Benchmark for C15 HoPt2

Lattice constant a: expt.: 7.586 Å (diffraction); 7.591 Å (diffraction) | calculated: vdW-DF2 7.892 Å; LDA 7.509 Å; BLYP 7.802 Å; r2SCAN+D3 7.578 Å; PBE 7.671 Å; PBE0 7.605 Å; LAK 7.704 Å; BEEF-vdW 7.707 Å; PBEsol 7.567 Å; r2SCAN 7.614 Å; rev-vdW-DF2 7.621 Å; HSEsol 7.54 Å; HSE06 7.605 Å; r2SCAN+rVV10 7.582 Å
Volume: expt.: 18.19 Å³/atom (diffraction); 18.23 Å³/atom (diffraction) | calculated: vdW-DF2 20.48 Å³/atom; r2SCAN 18.39 Å³/atom; PBE0 18.32 Å³/atom; optB88-vdW 18.77 Å³/atom; r2SCANh 18.24 Å³/atom; PBEsol 18.05 Å³/atom; HSEsol 17.86 Å³/atom; MACE-MPA-0 (a learned potential that was trained on PBE), at its own relaxed structure and not DFT's 18.82 Å³/atom; LDA 17.64 Å³/atom; PBE 18.81 Å³/atom; HSE06+D3 17.54 Å³/atom; SCAN 17.86 Å³/atom; rev-vdW-DF2 18.44 Å³/atom; HSE06 18.33 Å³/atom